{"formula": "lithium gallium nitride", "sg": "#206", "xc": "DFT-HSE06", "calculated band gap [eV]": 3.8, "measured": "band gap = 4.15 eV (cubic)"}
{"formula": "Na2SnS3", "sg": "#15", "xc": "DFT-r2SCAN", "calculated band gap [eV]": 2.1}
{"formula": "Al2B3O6N", "sg": "#186", "xc": "DFT-HSE06", "calculated band gap [eV]": 8.7}
{"formula": "betaII-trilithium vanadate", "xc": "DD-r²SCANH", "calculated band gap [eV]": 7.6, "measured": "optical gap = 3.87 eV (single crystal, UV-visible transmission edge)"}
{"formula": "lanthanum hydride oxide", "sg": "#216", "xc": "DFT-HSE06", "calculated band gap [eV]": 4.8}
{"formula": "caesium calcium iodide", "sg": "#63", "xc": "DD-RSH-CAM with spin-orbit coupling", "calculated band gap [eV]": 5.5}
{"formula": "Ba2NiH6", "sg": "#12", "xc": "G0W0 with spin-orbit coupling", "calculated band gap [eV]": 3.0}
{"formula": "AuPO3", "sg": "#20", "xc": "DFT-HSE06", "calculated band gap [eV]": 3.3}
{"formula": "nickel monohydride", "sg": "#186", "xc": "DFT-r2SCAN", "calculated band gap [eV]": 0.0}
{"formula": "Li2MgCl4", "sg": "#33", "xc": "DFT-r2SCAN", "calculated band gap [eV]": 6.2}
{"formula": "AuInTe2", "sg": "#122", "xc": "r²SCAN+rVV10", "calculated band gap [eV]": 0.0}
{"formula": "zinc-blende CuCl", "sg": "F-43m", "xc": "DD-r²SCANH with spin-orbit coupling", "calculated band gap [eV]": 3.0, "measured": "band gap = 3.5 eV (direct, approximate)"}
{"formula": "Rb3Na5Ti4O12", "sg": "#8", "xc": "r²SCAN+rVV10", "calculated band gap [eV]": 4.1}
{"formula": "Nb2O3Br4", "sg": "#5", "xc": "DFT-HSE06", "calculated band gap [eV]": 2.9}
{"formula": "Ra4PtSe3", "sg": "#123", "xc": "r²SCAN+rVV10", "calculated band gap [eV]": 1.4}
{"formula": "WI4F2", "sg": "#87", "xc": "DFT-HSE06", "calculated band gap [eV]": 0.0}
{"formula": "mercurous sulphate", "sg": "#13", "xc": "DFT-HSE06", "calculated band gap [eV]": 3.2}
{"formula": "Tl5Se2", "sg": "#166", "xc": "DFT-PBEsol", "calculated band gap [eV]": 0.0}
{"formula": "Rh2UO6", "sg": "#162", "xc": "DFT-HSE06", "calculated band gap [eV]": 2.5}
{"formula": "BaSrBi6", "sg": "Fm-3m", "xc": "r²SCAN+rVV10", "calculated band gap [eV]": 0.0}
{"formula": "Zn2Se4O9", "sg": "#5", "xc": "an optimally tuned hybrid with spin-orbit coupling", "calculated band gap [eV]": 3.5}
{"formula": "Sc2Rh4PbBi", "sg": "#123", "xc": "DFT-PBEsol", "calculated band gap [eV]": 0.0}
{"formula": "Cr2SnS4", "sg": "#10", "xc": "DFT-HSE06", "calculated band gap [eV]": 0.0}
{"formula": "potassium azide", "sg": "#12", "xc": "DFT-HSE06", "calculated band gap [eV]": 5.3}